First-principles data

HSE06 predicts that lakargiite (calcium zirconium oxide) has an average volume per atom of 12.9 Å³/atom. In experiments on it, the volume is 12.87 Å³/atom (diffraction).
PET-OMat-S (machine-learned potential) gives MnIrCoSn (F-43m) an average volume per atom of 14.9 Å³/atom.
PET-OMat-S (machine-learned potential) gives silver tetracyanoborate (P-43m, No. 215) an average volume per atom of 19.2 Å³/atom.
MACE-MPA-0 (machine-learned potential) predicts that Sc2Mn2Ga2C (C2/m) (at 20 GPa) (remark: doubtful: it relaxed to a cell whose proportions differ from the given one's by over 8%) has an average volume per atom of 12.9 Å³/atom.
LDA gives As₂SeTe₂ (R-3m, No. 166) an average volume per atom of 25.1 Å³/atom.
rev-vdW-DF2 predicts that AgNCO (Cmcm, No. 63) (remark: doubtful: it relaxed to a cell whose proportions differ from the given one's by over 8%) has an average volume per atom of 15.4 Å³/atom.
r2SCAN gives SnGeSi₄N₈ (Pm, No. 6) an average volume per atom of 11.6 Å³/atom.
MACE-MPA-0 (machine-learned potential) gives intermetallic ZrRuCoGa (P4/nmm, No. 129) an average volume per atom of 14.8 Å³/atom.
PET-OMat-S (machine-learned potential) gives tetragonal Mo5Si3 (I4/mcm) (at 4 GPa) an average volume per atom of 14.2 Å³/atom. Experimentally, Mo5Si3 (I4/mcm) at ambient pressure has a volume of 14.17 Å³/atom (diffraction).
EAM (force field) gives Ta3Mo5 (R32) an average volume per atom of 17.1 Å³/atom.
MACE-MPA-0 (machine-learned potential) gives KNaTl₂Cl₈ (potassium sodium thallium chloride) (I-4, No. 82) (-3% uniaxial strain along [100]) an average volume per atom of 31.2 Å³/atom.
HSE06 predicts that Pb₃ZnSSe₃ (Amm2, No. 38) (at 0.5 GPa) has an average volume per atom of 27.6 Å³/atom.
rVV10 gives C₄H₅F₂NO₂ (P2₁/c, No. 14) (at 3 GPa) an average volume per atom of 7.9 Å³/atom. As measured, C4H5F2NO2 (P21/c) at ambient pressure has a volume of 9.49 Å³/atom (293 K, diffraction).
PET-OMat-S (machine-learned potential) gives Cd2LuPt (Cmcm) an average volume per atom of 21.7 Å³/atom.
r2SCAN predicts that Hf₂TiPd₄P₄ (hafnium titanium palladium phosphide) (Pm, No. 6) has an average volume per atom of 16.1 Å³/atom.
PBEsol predicts that intermetallic Mo₈Cr (I4/mmm, No. 139) (+1% biaxial strain in the (001) plane) has an average volume per atom of 15.1 Å³/atom.